Simulation summary

At the DFT (PBEsol) level, cubic intermetallic MgAg2Zn (#225) shows a K_0 of 92 GPa.
At the DFT-LDA level, rhombohedral intermetallic BaPdZn2 (#166) shows an E_form of -0.41 eV per atom.
At the DFT (PBEsol) level, Rb2NbO3F (I4mm) (remark: without LO-TO splitting) shows a top zone-centre optical mode of 781 cm^-1.
At the PET-OMAD-S (machine-learned potential) level, orthorhombic lead zinc tin telluride Pb3ZnSn2Te6 (#38) (keeping the Pb3CdSn2Te6 lattice) (remark: without LO-TO splitting) shows a top zone-centre optical mode of 131 cm^-1.
According to rVV10, trigonal Al5As3GaN3 (#156) has a theoretical E_g of 0.00 eV.
According to r2SCAN meta-GGA, tetragonal Br2ClIn2Rb (#139) has a hole effective mass (harmonic mean over directions) of 0.429 mₑ.
At the HSE06 hybrid DFT level, cubic iridium germanide IrGe2 (#225) shows a K_0 of 162 GPa.
At the HISS level, Sc3Co2Zn (P4/mmm) shows a DOS within ~0.4 eV of E_F of 0.415 states/eV per atom, a spin polarisation near the Fermi level of 30.69 % and a maximum spin magnetic moment on a single atom of 1.639 Bohr magnetons.
According to r2SCAN meta-GGA, MgRuPdIn (F-43m) has an atomic volume of 16.0 A^3/atom.
According to DD-r2SCANH, orthorhombic Br2ClK3 (#63) has a theoretical E_g of 7.86 eV.
At the HSE06 hybrid DFT level, rhombohedral intermetallic Nb3V3AlSn (#146) shows a DOS within ~0.2 eV of E_F of 0.787 states/eV per atom.
According to r2SCAN meta-GGA, orthorhombic Ca2IrLa2Ru3Sn4 (#42) has an E_form of -0.57 eV per atom.
According to HSE06+D3(BJ), trigonal HfS2SnTe2 (#156) (+2% uniaxial strain parallel to [11-20]) has a theoretical E_g of 0.00 eV.
At the DFT (PBEsol) level, CuSnO3 (Pnma) shows a theoretical E_g of 0.00 eV.
At the r2SCAN meta-GGA level, Ir3Ga (P4/mmm) shows a ρ_0 × λ (∥ c) of 10.04 10⁻¹⁶ Ω m².
According to r2SCAN meta-GGA, tetragonal yttrium rhodium lead silicide Y4Rh4Pb3Si (#107) has a ρ of 8.850 g/cm^3, a mean NN distance of 2.726 angstrom, a lattice parameter along the a axis of 6.177 angstrom, a c of 13.94 angstrom, an avg. distance from Si to its 4 NNs of 2.463 angstrom and an avg. distance from Pb to its 4 NNs of 2.821 angstrom.
At the PET-OMat-S (machine-learned potential) level, tetragonal GePb3Se4 (#123) (remark: without LO-TO splitting) shows a top zone-centre optical mode of 154 cm^-1.
At the PET-MAD-S 1.6 (machine-learned potential) level, tetragonal intermetallic Sc2Au2ZnCu (#139) shows a lowest ω_opt(Γ) (< 0 if imaginary) of 33.71 cm^-1.
According to PET-OMAD-S (machine-learned potential), tetragonal barium hafnium nitride BaHfN2 (#129) (remark: without LO-TO splitting) has a top zone-centre optical mode of 684 cm^-1.
In the lab, LiNZn (F-43m) shows a band gap of 1.91 eV (at an unstated temperature). At the HSE06@PBE level, half-Heusler LiNZn shows a theoretical E_g of 1.92 eV.
At the optPBE-vdW level, monoclinic SSeZr (#11) (+1.5% (100) biaxial strain, out-of-plane dimension fixed) shows a theoretical minimum direct band gap of 0.944 eV.
At the HSE06 hybrid DFT level, TaCo2B2 (I4/mmm) (-2.25% biaxial strain in the (110) plane) shows a DOS within ~0.2 eV of E_F of 0.314 states/eV per atom, an elastic strain energy of 23.12 meV per atom and a mean biaxial stress (tension positive) of -18.24 GPa.
Measurements on NSc (Fm-3m) find a band gap of 0.9 eV. According to DFT-LDA, zinc-blende NSc has a theoretical E_g of 2.31 eV.
At the HSE06 hybrid DFT level, monoclinic copper tin lead sulfide Cu4SnPbS6 (#8) shows an atomic volume of 20.8 A^3/atom.
According to HSE12s+SOC, monoclinic intermetallic CaNi3ZnAl (#10) has a DOS within ~0.2 eV of E_F of 0.382 states/eV per atom.
At the HSE06 hybrid DFT level, orthorhombic zirconium titanium hafnium oxide Zr2TiHfO8 (#44) shows an atomic volume of 12.0 A^3/atom.
At the vdW-DF3-opt1 level, LaPtCu4 (F-43m) shows an E_form of -0.32 eV per atom.
At the r2SCAN meta-GGA level, tetragonal tantalum palladium antimonide Ta2PdSb3 (#115) (remark: without LO-TO splitting) shows a top zone-centre optical mode of 197 cm^-1.
According to HSE06 hybrid DFT, triclinic aluminum gallium oxide Al5Ga3O12 (#1) (remark: doubtful: the cell isn't fully relaxed) has an excess enthalpy over a mechanical mixture of Pbcn Ga2O3 and Pbcn Al2O3 of 2.679 meV per atom.
According to MS1, cubic intermetallic CdLaYAl (#216) has an E_form of -0.40 eV per atom.
According to r2SCAN+SOC, orthorhombic CHfN2Nb3 (#44) has an E_form of -1.11 eV per atom.
At the MACE-MPA-0 (machine-learned potential) level, AgGaTe2O8 (C2/m) shows a K_0 of 36 GPa.